DFT results

formula & space group & theory & r²SCAN energy gap with spin-orbit interaction [eV] & measured \\
\hline
SrTaO2N & Ima2 & r2SCAN + SOC & 1.16 & SrTaO2N (tetragonal perovskite, I4/mcm): band gap = 2.1 eV (powder, diffuse reflectance) \\
ordered Mg$_{0.5}$Hg$_{0.5}$Te & Pmn2$_{1}$ & r2SCAN + SOC & 0.83 & - \\